DFT results

BeS2Zn (P3m1) was studied in PBEsol, where its K0 equals 86 GPa. Within PET-OMAD-S (machine-learned potential), AlIr2Nb (P4/mmm) is found to have a K0 of 240 GPa. Within PBEsol, AsCsSn (P63mc) is found to have a K0 of 27 GPa. Within PET-OMAD-S (machine-learned potential), TaNbRu2 (P4/mmm) is found to have a K0 of 236 GPa. GeMgO3 ilmenite was studied in PBEsol, where its K0 equals 178 GPa. When GeMgO3 (R-3) is measured, the bulk modulus is 195 GPa (ilmenite). Within PBEsol, antifluorite K2Se (Fm-3m) is found to have a K0 of 17 GPa. CaPd2Ge2 (I4/mmm) was studied in PET-OMAD-S (machine-learned potential), where its K0 equals 92 GPa. Within PBEsol, LiPF6 (R-3) is found to have a K0 of 20 GPa. HSeY (P-6m2) (+2.4% [11-20] uniaxial strain) was studied in PBEsol, where its K0 equals 85 GPa. Within PBE+D3(BJ), greenockite (CdS) is found to have a K0 of 58 GPa. Experiment gives CdS (P63mc) a bulk modulus of 62 GPa (wurtzite, 298 K). WMoGe2Si2 (P4/mmm) was studied in PBEsol, where its K0 equals 205 GPa. Within PBEsol, theta-Al2Cu (3 GPa) is found to have a K0 of 122 GPa. Measurements on Al2Cu (I4/mcm) at ambient pressure find a bulk modulus of 117 GPa (powder, equation of state fit).